Q: What does DFT-r2SCAN give for Ga2Al4P3As3 in Pm (biaxially strained by -0.5% in the (001) plane)?
A: The volume is 21.4 Å³/atom.

Q: What does DFT-r2SCAN give for PbHgSe2 in Pmc2_1?
A: The volume is 33.5 Å³/atom.

Q: What does WC give for Mg3TeSe2 in Immm (biaxially strained by +2% in the (010) plane)?
A: The volume is 23.3 Å³/atom.

Task: estimate the SOGGA11 result for Ni2Al in I4/mmm.
Answer: volume 12.4 Å³/atom

Q: What does HSE06+D3 give for ordered In0.125Ga0.875Se0.625S0.375 in P3m1 (4.5 GPa)?
A: The volume is 21.7 Å³/atom.

Task: estimate the DFT-PBEsol result for In3As2Sb in P-3m1 (-2.4% axial strain in the [0001] direction).
Answer: volume 24.1 Å³/atom

Task: estimate the DFT-PBEsol result for IrCo2 in P-3m1 (+0.8% biaxial strain in the (0001) plane).
Answer: volume 12.1 Å³/atom

Task: estimate the CHGNet 0.3.0 (machine-learned potential) result for Rh3IrAl4 in P4/mmm (biaxially strained by -1% in the (110) plane).
Answer: volume 13.5 Å³/atom

Q: What does DFT-HSE06 give for Fe2Sb3 in R-3c (biaxially strained by -1.5% in the (0001) plane) (remark: doubtful)?
A: The volume is 21.8 Å³/atom.

Task: estimate the rVV10 result for C16Co3CrNO14 in P21/m (at 4 GPa).
Answer: volume 12.8 Å³/atom

Task: estimate the DFT-PBEsol result for NbRuIrCu in Pmmm (biaxially strained by +2.4% in the (001) plane).
Answer: volume 14.3 Å³/atom

Q: What does DFT-r2SCAN give for Ta7W in C2/m?
A: The volume is 17.8 Å³/atom.

Task: estimate the DFT-PBEsol result for VSnGe in P3_112.
Answer: volume 16.7 Å³/atom

Task: estimate the PET-OMat-S (machine-learned potential) result for MoAu3Ni in C2/c.
Answer: volume 16.1 Å³/atom

Q: What does DFT (LDA) give for V2WAl in P4_2/mmc?
A: The volume is 13.8 Å³/atom.

Task: estimate the DFT-PBEsol result for Zr3In2S6 in C2/m (-0.75% biaxial strain in the (010) plane).
Answer: volume 22.2 Å³/atom

Task: estimate the MACE-MPA-0 (machine-learned potential) result for ordered Sr0.5Ca0.5PbTe2 in Imma.
Answer: volume 35.7 Å³/atom

Task: estimate the DFT-r2SCAN result for ordered Al0.625Ga0.375Sb0.5As0.5 in Cm.
Answer: volume 26.6 Å³/atom

Task: estimate the MACE-MPA-0 (machine-learned potential) result for Mn4Rh4CoIr3Si4 in P-43m.
Answer: volume 13.2 Å³/atom

Task: estimate the PET-MAD-S 1.6 (machine-learned potential) result for rock-salt PbTe in Fm-3m.
Answer: volume 35.1 Å³/atom
Experimentally, PbTe (Fm-3m) has a volume of 33.36 Å³/atom (120 K, diffraction).

Task: estimate the MACE-MPA-0 (machine-learned potential) result for VAu3 in P6_3/mmc (remark: not the ground state).
Answer: volume 17.3 Å³/atom

Q: What does DFT-r2SCAN give for Zr2CoGe2 in C2/m (20 GPa)?
A: The volume is 15.1 Å³/atom.

Task: estimate the r2SCAN+rVV10 result for ordered GeSe0.25S0.75 in Pm (Pm ordered phase, 33% dissimilar pairs).
Answer: volume 24.3 Å³/atom

Task: estimate the SevenNet-0 (machine-learned potential) result for Co8RuIr in P3m1.
Answer: volume 11.8 Å³/atom